DFT results

silicon(IV) oxide [I4/mmm, #139], at 6 GPa by GGA-PBEsol => volume per atom 16.9 Å^3/atom; vs experimental value: SiO2 (P3221) at ambient pressure: volume = 13.03 Å³/atom (diffraction)